{"compound": "monoclinic KLiPtTe₂", "space_group": "P2₁/m", "method": "DFT-HSE06", "theoretical minimum vertical gap between the valence and conduction bands [eV]": 1.86}
{"compound": "ScTiO3", "space_group": "Cc", "method": "r²SCAN+U", "density [g/cm³]": 4.16, "energy above the lowest-energy combination of other phases [meV atom⁻¹]": 23}
{"compound": "YB", "space_group": "Cmcm", "method": "DFT-r2SCAN", "density [g/cm³]": 4.48, "energy above the lowest-energy combination of other phases [meV atom⁻¹]": 17, "cohesive energy Ec [eV atom⁻¹]": 5.61, "total density of states (TDOS) at EF [per eV per atom]": 0.60}
{"compound": "cubic NaTl₂CeI₆", "space_group": "Fm3̄m", "method": "r²SCAN+U", "remark": "the magnetic order is undecided", "total magnetic moment per atom [Bohr magnetons per atom]": 0.10}
{"compound": "Li4CrSe2Br3", "space_group": "P-3m1", "method": "r²SCAN+rVV10", "ΔEf [eV atom⁻¹]": -1.48}
{"compound": "Sr2CuO2Br", "space_group": "R-3m", "method": "DD-r²SCANH with spin-orbit coupling", "theoretical band gap [eV]": 5.23}
{"compound": "tetragonal Ti₅Nb₄Ga", "space_group": "P4/mmm", "method": "DFT-PBE", "V/N [Å³/atom]": 17.2}
{"compound": "orthorhombic CNSF₃", "space_group": "Cmc2₁", "method": "r²SCAN+D4", "theoretical minimum vertical gap between the valence and conduction bands [eV]": 4.54}
{"compound": "CrPSe3", "space_group": "C2/m", "method": "r²SCAN+rVV10", "density [g/cm³]": 4.78, "energy above the lowest-energy combination of other phases [meV atom⁻¹]": 71, "cohesive energy Ec [eV atom⁻¹]": 3.48, "total density of states (TDOS) at EF [per eV per atom]": 0.36}
{"compound": "orthorhombic EuPdGa", "space_group": "Pnma", "method": "DFT-PBE", "ΔEf [eV atom⁻¹]": -0.77}
{"compound": "monoclinic K₂FeH₅", "space_group": "Cm", "method": "DFT-r2SCAN", "theoretical band gap [eV]": 0.95}
{"compound": "CrVO4-type gallium phosphate", "space_group": "Cmcm", "method": "DFT-HSE06", "theoretical minimum vertical gap between the valence and conduction bands [eV]": 5.58, "measured": "GaPO4 (P3121): band gap = 7.1 eV"}